Formula & Symmetry & Case & Method & Remark & Result & experiment \\
\hline
hexagonal AlV & P-6m2, #187 & (11-20) surface, 4.1 Å film & GGA-PBEsol & - & mean NN distance 2.484 Å; film thickness (nucleus to nucleus) 2.842 Å; shortest interatomic distance d_min 2.238 Å & - \\
monoclinic Ti3CN2 & C2/c, #15 & (010) surface, 13.5 Å film & GGA-PBEsol & - & computed energy band gap 0.00 eV & - \\
hexagonal NbMoN2 & P-6m2, #187 & - & PET-OMat-S (machine-learned potential) & - & incompressibility 318 GPa & - \\
tetragonal GaAlN2 & P4/mmm, #123 & - & LDA & doubtful: it includes the strain energy of another functional's geometry & formation enthalpy -1.14 eV per atom & - \\
trigonal WMoSeTe3 & P3m1, #156 & neutral W antisite on the Se site (W_{Se}), 24-atom cell & rev-vdW-DF2 & - & total magnetization of the cell 0.008 Bohr magnetons; maximum local spin moment 0.002 Bohr magnetons & - \\
Zr4PtZn & - & (100) film, about 11 Å thick ({001} on the underlying tetragonal axes), with Ta for the outermost Zr & LDA & - & average DOS within approximately ±0.2 eV of the Fermi level 1.241 states/eV per atom & - \\
wurtzite AlN & P63mc & neutral Al vacancy, under -0.5% of biaxial strain in the (0001) plane, 36-atom cell & WC & - & total magnetization of the cell 3 Bohr magnetons; maximum local spin moment 0.221 Bohr magnetons & - \\
orthorhombic KMg2Zn2AsO3 & Amm2, #38 & - & WC & - & volume 16.9 Å³ per atom & - \\
NaCl-type barium monotelluride & - & - & GGA-PBE & - & volume 44.1 Å³ per atom & volume = 42.62 Å³/atom (diffraction) \\
orthorhombic TaNb3N4 & Pmm2, #25 & neutral Nb antisite on the Ta site (Nb_{Ta}), 32-atom cell, from the pure elements & r²SCAN & - & formation energy E_f -0.19 eV & - \\
rhombohedral RuNiAl4 & R-3m, #166 & Ru-site Pd (Pd_{Ru}), 1 in 4 & SevenNet-0 (machine-learned potential) & - & substitution energy -1.18 eV & - \\
rhombohedral YOF & R-3m & (0001) surface, 12.5 Å film & LDA & - & computed energy band gap 4.58 eV & bulk YOF (R-3m): band gap = 7.2 eV (powder) \\
cubic HfZrMo4 & F-43m, #216 & Zr-site Ta (Ta_{Zr}), 1 in 4 & LDA & - & average DOS within approximately ±0.4 eV of the Fermi level 0.599 states/eV per atom & - \\
rhombohedral NiCu4 & R-3m, #166 & (10-11) surface, 6.5 Å film & GGA-PBEsol & - & work function Φ 4.68 eV & - \\
orthorhombic Y2AlSi2 & Immm, #71 & - & PW91 & - & average DOS within approximately ±0.4 eV of the Fermi level 0.434 states/eV per atom & - \\
orthorhombic InGa2As3 & Imm2, #44 & (100) surface, 8.1 Å film & GGA-PBEsol & - & electron affinity 3.98 eV & - \\
trigonal Fe3Co10Ni & P3m1, #156 & - & MACE-MPA-0 (machine-learned potential) & - & formation enthalpy 0.04 eV per atom & - \\
tetragonal Fe4RhCo3 & P4/mmm, #123 & neutral vacant Rh site (Va_{Rh}), 32-atom cell & GGA-PBEsol & - & average DOS within approximately ±0.4 eV of the Fermi level 0.734 states/eV per atom; spin polarization near the Fermi level -50.67 %; total magnetization of the cell 68.46 Bohr magnetons; maximum local spin moment 2.846 Bohr magnetons & - \\
rhombohedral GeTiO3 & R-3, #148 & ultrathin sheet, 2 layers & MS2 & - & electron affinity 3.94 eV & - \\
Na3Ta2SbO9 & P-3m1 & - & LDA & - & average electron effective mass 0.84 m₀ & - \\
orthorhombic Y3InGa3AlN8 & C222, #21 & - & SevenNet-l3i5+D3(BJ) (machine-learned potential) & - & volume 11.8 Å³ per atom & - \\
hexagonal NbMoS4 & P-6m2, #187 & Nb-site In (In_{Nb}), 1 in 4 & GFN1-xTB (tight binding) & doubtful: it relaxed to a cell whose proportions differ from the given one's by over 8% & average DOS within approximately ±0.4 eV of the Fermi level 0.497 states/eV per atom & - \\
wurtzite GaN & P63mc & (10-10) surface, 5.5 Å film & optB86b-vdW & doubtful: it includes the strain energy of another functional's geometry & surface formation energy 1.80 J/m² & - \\
rock-salt PbSe & Fm-3m & neutral Pb vacancy, 32-atom cell, Se-rich & GGA-PBE & doubtful & formation energy E_f 1.13 eV & - \\